Simulation summary

PBEsol predicts that B2LaRh3 (P6/mmm) has a bulk resistivity at room temperature of 28.2 μΩ cm.
strained cells' levels (r2SCAN, without spin-orbit coupling) predicts that Al3As2CuSe2 (P-4m2) has a deformation potential constant E_1 for electrons of 2.0 eV.
r2SCAN gives the Au3LaSi2 (10-12) surface (P6/mmm) a work function of 3.95 eV.
a photodiode's simulation (drift-diffusion, with HSE06's gap and AMSET on r2SCAN's bands) predicts that KO8S2Sc (C2/m) (wavelength: 160, thickness: 2000, diameter: 80, bias: 5, gap: HSE06, bands: semilocal) has a photodiode cut-off frequency of 0.17 GHz, a QE at 160 nm of 100 %, a bandwidth-efficiency product of 0.17 GHz and a saturation photocurrent density of 13.0 A/cm².
r2SCAN gives O3TaZn (P-1) a V/N of 13.7 A^3/atom.
HSE06, with r2SCAN's spin-orbit correction gives BaTe3 (P-421m) a calculated absorber energy bandgap (E_g) in the photodiode of 1.38 eV.
r2SCAN gives Ni4P2Sm (P42/mnm) a ρ_calc of 8.13 g/cc and a density of states at the Fermi level of 0.77 per eV per atom.
HSE06 predicts that Cs2S6Sb2Sn (P-3) has a calculated lowest direct bandgap of 2.14 eV.
r2SCAN+rVV10 gives GeRhTe (Pbca) a bulk modulus B of 124 GPa.
r2SCAN+rVV10 gives FeGeMg (P4/nmm) a calculated energy band gap of 0.00 eV.
r2SCAN+rVV10 predicts that Ba2NiZn (Amm2) has a calculated energy band gap of 0.00 eV.
isotropic Eliashberg theory in r2SCAN predicts that Ga3Ni2 (P-3m1) has an isotropic Eliashberg T_c of 0.0 K.
r2SCAN predicts that O4SnTi (I41md) has an E_form of -2.56 eV per atom.
r2SCAN predicts that SrSb3 (C2/m) has an E_form of -0.61 eV per atom.
r2SCAN+rVV10 predicts that 1T-S2Ti has a V/N of 19.3 A^3/atom. Measurements on it find a volume of 18.96 Å³/atom (diffraction).
r2SCAN+rVV10 gives Li3InGe (R3m) a charge-current spin polarization P_j (majority spin positive) of 0.00 %, an rms group velocity of electrons at the Fermi energy of 5.87 10⁵ m/s, a minimum plasma energy ħω_p over all directions of 2.38 eV, a ρ × λ of 36.8 10⁻¹⁶ Ω m², a resistivity–mean free path product along the most favorable axis of 32.5 10⁻¹⁶ Ω m² and a worst-axis ρλ product of 50.0 10⁻¹⁶ Ω m².
ensemble Monte Carlo (on r2SCAN's valleys corrected by HSE06) gives chalcopyrite CdGeP2 a relative decrease in electron velocity between the peak-velocity field and twice that field of 31 %, a peak electron drift velocity of 1.67 10⁷ cm/s, a field required for 90% of maximum electron velocity of 5.8 kV/cm, a MC-simulated electron mobility μ_n along the applied field of 3900 cm²/Vs, an electric field at peak electron drift velocity of 8.2 kV/cm and an average energy per electron in an electric field of 100 kV/cm of 0.404 eV.
r2SCAN, from the Fermi surface gives Nb4AlC2 (Cmcm) an average plasma frequency of 3.36 eV.
Eliashberg theory (on r2SCAN's linear response, with PBEsol's spin-orbit correction) predicts that GaLa2NiSn5 (Amm2) has a Sommerfeld constant from r2SCAN with any spin-orbit coupling correction included of 12.42 mJ/(mol K²), an anisotropic Eliashberg Tc with the r2SCAN functional (incl. SOC correction, if any) of 0.8 K, an electron-phonon interaction constant λ of 0.47, an isotropic Eliashberg T_c of 0.6 K, a clean-limit London penetration depth of 67 nm and an intrinsic coherence length ξ_0 (r²SCAN, SOC-corrected where applicable) of 959 nm.
r2SCAN predicts that Ag2In2SeTe3 (C2) has a magnetic moment per atom of 0.00 Bohr magnetons per atom.
Boltzmann equation in the hybrid HSE06 predicts that Ag2MgSiTe4 (I-42m) (temperature: 300) has a HSE06-BTE ⟨κ_l⟩ at room temperature of 1.39 W/m-K, a lattice thermal conductivity along the least conductive direction at room temperature (BTE, HSE06) of 1.18 W/m-K, an anisotropy factor κ_lat(max)/κ_lat(min) at room temperature from the BTE with the HSE06 hybrid functional of 1.27, a HSE06 mean relative line width of the phonon modes at room temperature from the Peierls-Boltzmann equation of 3.22 % and a κ_C/(κ_P + κ_C) at room temperature (phonon BTE, HSE06) of 6.41 %.
r2SCAN predicts that the In5Lu3O12 (100) surface (Ia-3d) (remark: may be polar) has an E_surf of 1.55 J m-2.
r2SCAN+rVV10 gives In2Tm13 (C2/m) (remark: 4f moments left out; the magnetic order is undecided) a magnetic moment per atom of 0.00 Bohr magnetons per atom.
r2SCAN gives the C3GaZr4 (10-12) surface (P63/mmc) a work function of 3.31 eV.
r2SCAN gives GaNa3S3 (P21/c) a magnetic moment per atom of 0.00 Bohr magnetons per atom.
r2SCAN predicts that the AlAuO2 (01-15) surface (R-3m) has an E_surf of 1.30 J m-2.
r2SCAN, for the best-conducting or the mean polarisation predicts that Mg2SnZr (Fm-3m) has an energy of the lowest-lying plasmon mode for the most conducting or the mean polarization of 13.82 eV.
r2SCAN predicts that BiGaSn2 (I-42d) has a V/N of 33.8 A^3/atom.
r2SCAN predicts that La2LuSe3 (P-3m1) has a magnetic moment per atom of 0.00 Bohr magnetons per atom.
r2SCAN gives Hg5O4Br2 (Ibam) a magnetic moment per atom of 0.00 Bohr magnetons per atom.
r2SCAN gives the CuScSrTe3 (201) surface (Pnma) an E_surf of 0.46 J m-2.
r2SCAN predicts that Mo4Nb5Ta2 (C2/m) has a magnetic moment per atom of 0.00 Bohr magnetons per atom.